DFT results

DFT (PBEsol) predicts that triclinic ZrHfPb2O6 (P1) (at 1.5 GPa) has a longest center-to-vertex distance in the Zr coordination polyhedron of 2.221 Å and a volumetric strain of -1.367 %.

DFT (PBEsol) gives orthorhombic TlPt5 (Cmmm) a formation enthalpy of 0.0 eV per atom.

DFT (PBEsol) predicts that orthorhombic PtPdIr2O8 (Immm) has a formation enthalpy of -0.7 eV per atom.

DFT (PBEsol) gives trigonal InNbTaC (P-3m1) an average DOS within approximately ±0.2 eV of the Fermi level of 0.424 states/eV per atom, a Hill-averaged shear modulus G_H of 108.8 GPa, a modulus of elasticity (Hill average) of 271.9 GPa, an elastic constant C11 of 321.4 GPa, an elastic constant C12 of 88.65 GPa and an elastic constant C13 of 127.0 GPa.

HSE06 hybrid DFT gives VCu3 (I4/mmm) (on the lattice of VNi3) (remark: without LO-TO splitting) a highest optical phonon frequency at Γ of 348 cm⁻¹.

r2SCAN meta-GGA predicts that rhombohedral AlKSbH (R3m) (+1% biaxial strain in the (0001) plane) has an energy relative to the unstrained structure of 1.415 meV/atom and an average in-plane stress (tensile positive) of 0.851 GPa.

AM05 gives tetragonal B2NP (I-42d) an electron effective mass m* of 0.33 m₀.

OFR2 predicts that tetragonal WV7 (I4/mmm) has an average DOS within approximately ±0.2 eV of the Fermi level of 1.560 states/eV per atom.

r2SCAN meta-GGA gives Nb5Mn (Cmmm) (remark: without LO-TO splitting) a highest optical phonon frequency at Γ of 251 cm⁻¹.

r2SCAN meta-GGA gives tetragonal GaInLi2Se4 (I-4) (at 6 GPa) a mean atomic volume of 22 A^3/atom.

MACE-MPA-0 (machine-learned potential) predicts that tetragonal AuZr2Y (P4mm) has an elastic constant C44 of 41.52 GPa, a Poisson's ratio from the Hill-averaged bulk and shear moduli of 0.307, a polycrystalline longitudinal elastic wave velocity v_l of 3.875 km s⁻¹, an aggregate shear-wave velocity V_S of 2.045 km s⁻¹ and a θ_D from elastic constants of 236.9 K.

DFT (PBEsol) predicts that monoclinic K4SiCN4 (C2/m) has an electron effective mass m* of 0.67 m₀.

r2SCAN meta-GGA gives trigonal In2BSb3 (P3m1) a lowest zone-center optical phonon frequency (negative if imaginary) of 25.07 cm⁻¹.

MACE-MPA-0 (machine-learned potential) gives tetragonal AgNi5 (P4/mmm) (on the lattice of Ni5Cu) a lowest zone-center optical phonon frequency (negative if imaginary) of 96.05 cm⁻¹.

r2SCAN meta-GGA gives half-Heusler NiScSb a mean atomic volume of 19 A^3/atom.

DFT (PBEsol) gives Cs2K2ZnBi2 (R-3m) a highest Γ-point phonon frequency of the simulation cell of 247.3 cm⁻¹.

DFT (PBEsol) gives tetragonal Cu2Ni (I4/mmm) (remark: without LO-TO splitting) a highest optical phonon frequency at Γ of 261 cm⁻¹.

r2SCAN meta-GGA gives hexagonal Al4SiC4 (P63mc) (+0.75% biaxial strain in the (0001) plane) a lowest zone-center optical phonon frequency (negative if imaginary) of 84.68 cm⁻¹.

HSE06 hybrid DFT predicts that tetragonal Na5PS (P4/mmm) has a calculated band gap of 1.4 eV.

OFR2 gives Nb5C2N3 (P-6m2) a mean atomic volume of 11 A^3/atom.

DD-RSH-CAM predicts that rhombohedral KBrF2 (R-3m) has a calculated band gap of 7.6 eV.

DFT (PBEsol) gives Pb3S2Se (C2/c) (-0.8% biaxial strain in the (001) plane) (remark: without LO-TO splitting) a highest optical phonon frequency at Γ of 211 cm⁻¹.

PET-OMAD-S+D3(BJ) (machine-learned potential) gives tetragonal Mg2STe (I-42d) (at 2 GPa) a mean atomic volume of 25 A^3/atom.

PBEsol+D3 gives moganite (silica) (C2/c) a calculated minimum direct energy gap of 6.044 eV. Measurements on SiO2 (P42/mnm) find an optical gap of 8.75 eV (single crystal, 290 K, optical absorption threshold).

DFT (PBEsol) predicts that trigonal Ti2HfC3 (P-3m1) (at 5 GPa) has a mean atomic volume of 12 A^3/atom.

r2SCAN meta-GGA predicts that trigonal Mg2Cd4STe5 (P3m1) has a calculated minimum direct energy gap of 1.388 eV.

vdW-DF2 gives orthorhombic Hf2ZrO (Cmmm) an average DOS within approximately ±0.4 eV of the Fermi level of 0.547 states/eV per atom.

SCAN gives tetragonal Mg4BeSe5 (I-4) (remark: doubtful: it includes the strain energy of another functional's geometry) a formation enthalpy of -1.3 eV per atom.

BEEF-vdW predicts that tetragonal Pd2KP2 (I4/mmm) has a calculated band gap of 0.0 eV.

r2SCAN+SOC predicts that orthorhombic CuPtS2 (Pmna) has a mean atomic volume of 18 A^3/atom.

DFT (PBEsol) predicts that MgSO4 (I-4) has a lowest zone-center optical phonon frequency (negative if imaginary) of 80.59 cm⁻¹.

HSE06 hybrid DFT gives monoclinic W3Mo (P2/m) an average DOS within approximately ±0.2 eV of the Fermi level of 0.364 states/eV per atom and a Fermi-surface average of v_F of 8.314 10⁵ m/s.